Simulation summary

Task: estimate the SCAN+rVV10 result for tetragonal tantalum titanium hafnium silicide TaTiHf4Si4 in P4/m.
Answer: cell volume per atom 16.8 Å3/atom

Q: What does r²SCAN give for rhombohedral tantalum hafnium molybdenum phosphide TaHfMoP3 in R3?
A: The cell volume per atom is 16.0 Å3/atom.

Task: estimate the PBEsol result for monoclinic magnesium cadmium selenide MgCd2Se3 in Cc.
Answer: cell volume per atom 27.4 Å3/atom

Task: estimate the PBEsol+U result for cubic ZnSe.
Answer: cell volume per atom 22.6 Å3/atom
When ZnSe (F-43m) is measured, the volume is 22.76 Å³/atom (diffraction).

Task: estimate the SG4 result for Ga3AlPN3 in Pm (+1.6% uniaxial strain along [100]).
Answer: cell volume per atom 13.1 Å3/atom

Task: estimate the LDA result for trigonal Zn2STe in P3m1.
Answer: cell volume per atom 22.7 Å3/atom

Task: estimate the r2SCAN+rVV10 result for trigonal Mo2RhS2Se4 in P3m1.
Answer: cell volume per atom 20.5 Å3/atom

Q: What does PET-OMat-S+D3(BJ) (machine-learned potential) give for monoclinic La2Pt2IBr in C2/m?
A: The cell volume per atom is 30.6 Å3/atom.